| formula | symmetry | case | functional | remark | result | measured |
|---|---|---|---|---|---|---|
| ZrPtGe2 | P4/nmm, #129 | - | SCAN+rVV10 | - | density of states within about 0.2 eV of the Fermi level 0.423 states/eV per atom | - |
| moganite (SiO2) | - | +1.5% [100] uniaxial strain | SevenNet-0 (machine-learned potential) | - | volume 14 Å³/atom | unstrained SiO2 (C2/c): volume 12.67 Å³/atom (298 K, diffraction) |
| CaMoO4 | P4/nbm, #125 | - | DFT-r2SCAN | - | volume 13 Å³/atom | CaMoO4 (I41/a): volume 12.98 Å³/atom (diffraction) |
| MnNi6Zn | P4/mmm, #123 | - | MS1 | doubtful: it includes the strain energy of another functional's geometry | energy of formation -0.2 eV/atom | - |
| Fe5Pt6Pd | Cmmm, #65 | - | PET-OMat-S (machine-learned potential) | - | bulk modulus 185 GPa | - |
| Nb4Ni3Rh | Pmmm | - | DFT-r2SCAN | - | density of states within about 0.2 eV of the Fermi level 0.856 states/eV per atom | - |
| In5Al2Sb7 | I-4m2, #119 | - | PET-OMat-S (machine-learned potential) | - | lowest optical phonon at the zone centre (negative if imaginary) 28.15 cm⁻¹ | - |
| Rb3CrH6 | Fm-3m | - | N12 | without LO-TO splitting | top optical phonon 1612 cm-1 | - |
| In4NSb3 | I-42m, #121 | - | DFT-PBEsol | - | energy of formation 0.0 eV/atom | - |
| magnetite (Fe3O4) | Fd-3m, #227 | +2% [110] uniaxial strain, lateral dimensions fixed | DFT-r2SCAN | - | net moment 0.6 μB/atom | unstrained Fe3O4 (spinel, Fd-3m): saturation moment per atom 0.6 μB |
| AgZn2GaO4 | Fmm2, #42 | - | DFT-PBEsol | doubtful: it relaxed to a cell whose proportions differ from the given one's by over 8% | density of states within about 0.4 eV of the Fermi level 0.307 states/eV per atom | - |
| C20H20S2 | P-1, #2 | at 1 gigapascals | r2SCAN0 | - | calculated band gap 4.2 eV | - |